Computed values

r²SCAN predicts that LaNi2Sb2 in P4/nmm, no. 129 has a net magnetic moment μ of 0.0 μ_B/atom.
r²SCAN gives Mg2CuZn3 in P63/mmc, no. 194 a width of the photon-energy interval showing hyperbolic behaviour of 0.00 eV, a CIELAB chroma C*ab of 0.00, a L* value of 89, a colour coordinate a* of 0.00, a CIELAB b* of 0.00 and a minimum plasma energy over polarizations of 5.99 eV.
r2SCAN, of the electrons alone, at long wavelengths gives TaO(PO4) (tantalum oxide phosphate) in P41, no. 76 a refr. index of 1.892 and a n_max − n_min of 0.178.
r2SCAN, from the optical spectrum predicts that NaLiAuIn in F-43m, no. 216 has a Drude plasma frequency of 6.74 eV.
r²SCAN predicts that cubic SrMoO3 in Pm-3m has a site magnetic moment (max.) of 0.78 μ_B, a spontaneous magnetization of 0.00 T, a Fermi-level spin polarization magnitude of 0.0 % and an energy of the lowest non-ferromagnetic order relative to the ferromagnetic state of -95 meV per magnetic atom.
DD-RSH-CAM with spin-orbit coupling gives NaMgSb in F-43m, no. 216 a theoretical DD-RSH-CAM Eg(min. direct) − Eg(fundamental) of 0.00 eV.
r2SCAN+rVV10 predicts that Mg2SbI in R-3m has a crystallographic density Dx of 4.34 g/cc, a signed distance to the hull of all other phases (positive above) of 110 meV/atom and an E_coh of 2.63 eV atom⁻¹.
PBEsol, harmonic gives BaAg3CuS3 in Cmcm (element: Cu) a PBEsol frequency of the lowest zone-center optical mode (imaginary given as negative) of 34 1/cm, a highest Γ-point phonon frequency without LO-TO splitting (PBEsol) of 380 1/cm, a min ωph(q) over cell-doubling q (PBEsol, < 0 if imaginary) of -16 1/cm, a largest imaginary phonon frequency from PBEsol (shown as negative, 0 if none) of -16 1/cm and a highest phonon frequency calculated with PBEsol of 390 1/cm.
r2SCAN+rVV10 predicts that Ca2Pb4Se3Br6 in P-3m1, no. 164 has a net magnetic moment μ of 0.0 μ_B/atom.
HSE gives K2Ta2NiAs4 in C222, no. 21 a theoretical lowest direct bandgap of 1.03 eV.
r²SCAN gives BaCo2Al9 in P6/mmm, no. 191 a ρ(300 K) for 8 nm × 8 nm wire from r2SCAN of 25.2 μΩ·cm.
r²SCAN predicts that Y2Rh3Ge in R-3m, no. 166 has a crystallographic density Dx of 8.77 g/cc, a signed distance to the hull of all other phases (positive above) of -13 meV/atom, an E_coh of 5.67 eV atom⁻¹ and a N(EF) of 0.53 per eV per atom.
r²SCAN gives Zr3FeH8 in Pm-3m, no. 221 a net magnetic moment μ of 0.0 μ_B/atom.
r2SCAN+rVV10 predicts that TlScS2 in P63/mmc, no. 194 has a ΔHf of -1.6 eV atom⁻¹.
r2SCAN+rVV10 predicts that alpha-SnSe in Pnma has a mh* along the heaviest direction of 0.93 m_e, an energy separation to the next band at the valence band maximum of 0.51 eV, a minimum energy separation to the next conduction band for states near the CBM of 0.64 eV, a minimum energy spacing between the highest and second-highest valence bands near the band edge of 0.00 eV, an energy separation between the CBM and the opposite-spin conduction band edge of 0.00 eV and an energy separation between the VBM and the opposite-spin valence band edge of 0.00 eV. As measured, it has a hole mass of 0.2 m_e (orthorhombic Pnma (layered, black-phosphorus-like), Shubnikov-de Haas oscillations).
r²SCAN gives LaCuSi in P63/mmc, no. 194 a net magnetic moment μ of 0.0 μ_B/atom.